Computed values

With r²SCAN, we obtain for BeTiB (space group Imma, No. 74) an enthalpy of formation of -0.64 eV atom⁻¹. With r²SCAN, we obtain for TiCa2O4 (space group Pnma, No. 62) a high-frequency dielectric constant of 3.26, a lowest optical phonon frequency at Γ of 69 cm-1, a maximum phonon frequency ω_max at Γ (with NAC) of 824 cm-1 and a mean wavenumber of the polar vibrational modes of 295 cm-1. With r²SCAN, we obtain for MgGaCN3 (space group P3m1, No. 156) an average volume per atom of 11.1 Å3/atom. Calculations on Sc3C2Cl (space group P-3m1, No. 164) (temperature: 600, doping: 21) with r2SCAN's bands with HSE06's correction to the gap (with spin-orbit coupling) yield a calculated E_g with SOC (negative values indicate band overlap) of 1.22 eV. Calculations on CoPbKO4 (space group P2/c, No. 13) with HSE yield a calculated smallest direct gap of 3.01 eV. With r²SCAN, we obtain for Hg2Na (space group P6/mmm, No. 191) a r2SCAN resistivity of a square wire of width 8 nm at 300 K of 29.8 micro-ohm cm. Calculations on YTl2O (space group P4/nmm) with r2SCAN+rVV10 yield an average volume per atom of 21.7 Å3/atom. Calculations on HfMgS2 (space group P63/mmc, No. 194) with r²SCAN yield a ρ_calc of 6.46 g/cm^3 and a decomposition energy (negative if stable) of 150 meV/atom. With r2SCAN with independent particles and HSE06's gap, where absorption reaches 1 per μm, we obtain for paratellurite (TeO2) (remark: by direct transitions alone, 0.06 eV above the indirect gap) a threshold energy hν for an absorption coefficient of 1 per micron of 4.21 eV. Calculations on HgB2Se4 (space group I-4, No. 82) with r²SCAN yield an average energy of the polar LO modes of 16 meV. Calculations on VTaO5 (space group P21/c, No. 14) (spin-restricted) with r²SCAN yield an average volume per atom of 13.1 Å3/atom. As measured, VTaO5 (Pnma) has a volume of 16.19 Å³/atom (diffraction). Calculations on In4Sn (space group P-421c) with r2SCAN+rVV10 yield a magnetic moment of 0.00 μ_B/atom.